Calculated properties

TiMoHfO$_6$ (space group P3m1) by MACE-MPA-0 (machine-learned potential) => atomic volume 10.4 A^3/atom
NiPt$_2$Co (space group Pmmm) by SevenNet-l3i5 (machine-learned potential) => atomic volume 13.4 A^3/atom
CuPt-ordered In$_{0.5}$Ga$_{0.5}$Sb, biaxially strained by -1.2% in the (0001) plane by TPSS => atomic volume 32.1 A^3/atom
MgCuZn2 (space group Fm-3m) by PBEsol => atomic volume 14.2 A^3/atom
Ti$_2$ScRbO$_6$ (space group I-42m), at a pressure of 5 GPa by PET-MAD-S 1.6 (machine-learned potential) => atomic volume 11.0 A^3/atom
FePO3 (space group R3m) by CHGNet 0.3.0 (machine-learned potential) (remark: doubtful: it relaxed to a cell whose proportions differ from the given one's by over 8%) => atomic volume 15.9 A^3/atom
PbInSi (space group P6$_3$/mmc), at a pressure of 1 GPa by LDA => atomic volume 22.7 A^3/atom
ordered CuInS$_{0.5}$Se$_{1.5}$ (space group C2) by PBE => atomic volume 24.5 A^3/atom
Mn$_6$Ba$_2$O$_{13}$ (space group C2/m) by PBE+U => atomic volume 12.7 A^3/atom
Sc$_2$YLaO$_6$ (space group R32), at a pressure of 4 GPa by PBE => atomic volume 12.8 A^3/atom
RuTi (space group P4/nmm) by r2SCAN+rVV10 => atomic volume 14.8 A^3/atom; vs expt.: RuTi (Pm-3m): volume = 14.42 Å³/atom (diffraction)
ordered ZnSn$_{0.5}$Si$_{0.25}$Ge$_{0.25}$O$_3$ (space group R3) by r2SCAN+rVV10 => atomic volume 10.0 A^3/atom